DFT results

## Bi2WO6 (Pca21)
PBEsol results
formation energy from the elements: -1.77 eV atom⁻¹
measured: formation enthalpy -1441 kJ/mol, or -1.659 eV/atom (oxide-melt solution calorimetry)

## jeppeite (potassium hexatitanate) (C2/m)
r2SCAN results
formation energy from the elements: -3.19 eV atom⁻¹